In experiments on Ba3V2O8 (R-3m), the volume is 15.88 Å³/atom (diffraction). rev-vdW-DF2 predicts that barium orthovanadate (R-3m, no. 166) has a volume of 15.8 Å³ per atom.